First-principles data

AgI4 (space group C2/m, no. 12)
functional: HSE06+D3(BJ)
theoretical E_g: 0.0 eV

C14H16N2O6 (space group P-1), at 2 GPa
functional: r2SCAN+D3(BJ)
theoretical E_g: 1.8 eV

chalcopyrite silver aluminum selenide, ε_biax = +1% in the (001) plane
functional: HSE
theoretical E_g: 2.3 eV
observed: unstrained AgAlSe2 (I-42d): band gap = 2.5 eV

AuSbTe (space group C2/c)
functional: evGW0@r2SCAN
theoretical E_g: 0.7 eV

RuC (space group Immm), on the lattice of RuB
functional: HSE
theoretical E_g: 0.0 eV

Ir3PdCu2 (space group P4mm)
functional: GGA-PBEsol
theoretical E_g: 0.0 eV

GeZrTi2O8 (space group P422, no. 89), constrained to the HfZrTi2O8 lattice
functional: HSE
theoretical E_g: 1.6 eV

Mg3Zn3S4Se2 (space group P3m1, no. 156), uniaxial strain ∥ [1-100]: +2%
functional: HSE
theoretical E_g: 3.0 eV

Al2TaC2 (space group Immm, no. 71), P = 1.5 GPa
functional: WC
theoretical E_g: 0.0 eV

TiSn2NbS8 (space group P3m1, no. 156)
functional: DFT-LDA
theoretical E_g: 0.0 eV

Ba2LaSbO6 (space group Fm-3m, no. 225)
functional: r2SCAN0
theoretical E_g: 7.1 eV

Nb2AlC MAX phase (space group P6_3/mmc, no. 194), +3.6% shear deformation between [1-100] and [11-20]
functional: PBEsol+DMFT
theoretical E_g: 0.0 eV
observed: unstrained Nb2AlC (MAX phase, P63/mmc): band gap = 0 eV (a metal, no gap)

Mo8Co (space group I4/mmm, no. 139)
functional: r²SCAN
theoretical E_g: 0.0 eV

HfV2SnS8 (space group P2/m, no. 10), alternating spin-up and spin-down (001) planes
functional: HSE06+D3(BJ)
theoretical E_g: 0.0 eV

L12 TiPd3, uniaxial strain ∥ [111]: -1.2%
functional: HSE
theoretical E_g: 0.0 eV

In3Ga2P2As3 (space group Cm, no. 8)
functional: B1WC
theoretical E_g: 1.0 eV